{"formula": "zinc-blende SiGe", "sg": "F-43m", "xc": "hybrid DFT (HSE06)", "calculated electronic band gap [eV]": 1.12, "observed": "Si0.5Ge0.5 (alloy, amorphous): optical gap 1.45 eV (film, hydrogenated a-Si,Ge:H, about 50 at.% Ge, glow discharge, Tauc plot)"}
{"formula": "Co3Cu", "sg": "Pm-3m", "case": "(111) surface, 8.2 Å film", "xc": "DFT (PBEsol)", "remark": "doubtful", "density of states N(E) averaged over approximately E_F ± 0.2 eV [states/eV per atom]": 1.007, "degree of spin polarisation around E_F [%]": -62.00}
{"formula": "orthorhombic AsPV2O8", "sg": "Amm2", "xc": "SevenNet-0 (machine-learned potential)", "cell volume per atom [A^3/atom]": 11.9}
{"formula": "triclinic BiSbAs2O10", "sg": "P-1", "case": "neutral O monovacancy (site 2 of 5), 28-atom host supercell", "xc": "PBE0@PBE", "remark": "doubtful", "calculated largest spacing between adjacent energy levels near the Fermi level [eV]": 2.274}
{"formula": "trigonal ZnPbNP(11-20) surface", "sg": "P3m1", "case": "thickness t = 3.8 Å", "xc": "DFT (PBEsol)", "calculated lowest direct bandgap [eV]": 0.591}
{"formula": "tantalum diboride", "case": "(11-20) thin film, roughly 9 Å in thickness, outermost Ta sites occupied by Mn", "xc": "DFT (PBEsol)", "net magnetization [μB per atom]": 0.28}
{"formula": "ZrRu2", "sg": "P63/mmc", "xc": "SevenNet-0 (machine-learned potential)", "cell volume per atom [A^3/atom]": 16.8, "observed": "volume 16.23 Å³/atom (diffraction)"}
{"formula": "tetragonal TiAuCu2(110) surface", "sg": "P4/mmm", "case": "thickness t = 6.7 Å", "xc": "BLYP", "net magnetization [μB per atom]": 0.18}